Pd2BiPo in #187; r2SCAN+rVV10; net magnetic moment 0.00 μB/atom
Rh4Si5 in P21/m; r²SCAN; volume 14.1 Å³/atom
Nb3Mo in Fm-3m, (211) surface; r²SCAN; surface energy 2.72 J/m2
(210)-oriented Rb2WSe4 surface in #62; r2SCAN+rVV10; surface energy 0.25 J/m2
InSbSe3 in #36; HSE; calculated band gap 0.61 eV; vs experimental value: InSbSe3 (Pnma): band gap 0.92 eV (optical measurement)
(10-12)-oriented MnFe2Co3 surface in #164, slab: large; r²SCAN; adsorption energy of N by r2SCAN -1.04 eV; adsorption energy of O by r2SCAN -0.99 eV; adsorption energy of N less that of O by r2SCAN -0.045 eV
Ba3AsP2 in #189; r2SCAN+rVV10; bulk modulus 40 GPa
rhombohedral BaTiO3; DD-r2SCANH with spin-orbit coupling; excess of the least direct gap over the band gap by DD-r2SCANH 0.32 eV
ZrCoGa in P-62m; r2SCAN+rVV10; formation energy -0.54 eV/atom
Sc4TiN5 in C2/m; r²SCAN; formation energy -2.14 eV/atom
Cu8Si in #139, interstitial He; r²SCAN; binding energy of one added He atom -3.97 eV; volume that one added He atom takes up 11.6 Å³; change of the cell's net moment with one He atom added 0.00 μB
Ba3FeSbO7 in #107; r2SCAN+U; largest atomic moment 3.84 μB; magnetisation 0.00 T; lead of parallel spins over the best other order -170 meV per magnetic atom
Ti3O4 in I4/mmm, (100) surface; RPBE; adsorption energy of H by RPBE 0.08 eV
Ni3PdSn4 in #11; r²SCAN; volume 17.8 Å³/atom
Sr4CoTaO8 in #65; r2SCAN+U; formation energy -2.95 eV/atom
(110)-oriented Al2GeS surface in #122; r²SCAN; ionization energy 5.22 eV
Ca4Bi2O9 in P-3c1; r²SCAN; density 5.53 g/cm³; energy above competing phases 7 meV/atom; cohesive energy 4.82 eV/atom
Bi3ScO6 in Ia-3, (111) surface; r²SCAN; surface energy 0.18 J/m2
SrAg2 in #74, neutral Sr-site vacancy, Sr-rich; r²SCAN; formation energy 2.39 eV
ordered Mg0.5Cd0.5Te in #115, Cu on the Mg site; r2SCAN+rVV10, against HSE06's band edges; defect's acceptor level, above the valence-band top 0.95 eV; defect's deepest level, from the nearer band edge 0.95 eV
Sr2CoO4 in #139; r²SCAN (remark: the magnetic order is undecided); net magnetic moment 0.00 μB/atom
Ba2CaP2 in P21/c; r2SCAN+rVV10; volume 33.1 Å³/atom
(010)-oriented Al3BN4 surface in #8; r²SCAN; ionization energy 5.46 eV
Lu2Ge2O7 in #12, start: r²SCAN; G0W0 from r2SCAN; least direct gap by G0W0 from r2SCAN 6.66 eV; excess of the least direct gap over the band gap by G0W0 from r2SCAN 0.04 eV
SrCa(CO3)2 in Pmc21; HSE; calculated band gap 6.79 eV
ordered Na0.5Li0.5AuGe in #44; r²SCAN; volume 19.0 Å³/atom
Sc2CoGa8 in #123; r²SCAN; formation energy -0.47 eV/atom
Pm2InTe in #225; r²SCAN (remark: 4f moments left out; the magnetic order is undecided); net magnetic moment 0.03 μB/atom
SrCaMgWO6 in #7; r2SCAN+U, scaled to measurement (remark: relaxed in a mixed state, so perhaps too high); energy of Mn²⁺'s emission from r2SCAN+U 1.53 eV
VFe2Be in Fm-3m; r²SCAN; density 6.99 g/cm³; energy above competing phases 131 meV/atom; cohesive energy 4.49 eV/atom; states at Fermi level 0.71 per eV per atom
Ru3AuAl4 in #47; r²SCAN; bulk modulus 203 GPa
(010)-oriented Na4CuTeO6 surface in #15; r²SCAN; surface energy 0.81 J/m2